Computed values

Compound & Symmetry & System & Theory & Computed smallest direct gap [eV] & measured \\
\hline
Ge$_{2}$SiN$_{4}$ & No. 11 & under biaxial strain of +1.5% in the (001) plane & GGA-PBE & 2.567 & - \\
WSSe & - & ultrathin sheet & HSE06@PBE & 2.150 & - \\
ZrSe$_{2}$ & No. 137 & - & r2SCAN+D3(BJ) & 0.837 & ZrSe2 (P-3m1): smallest direct gap = 1.61 eV \\
orthorhombic SiS$_{2}$ & - & under biaxial strain of +2.4% in the (001) plane & HSE06@PBE & 4.187 & - \\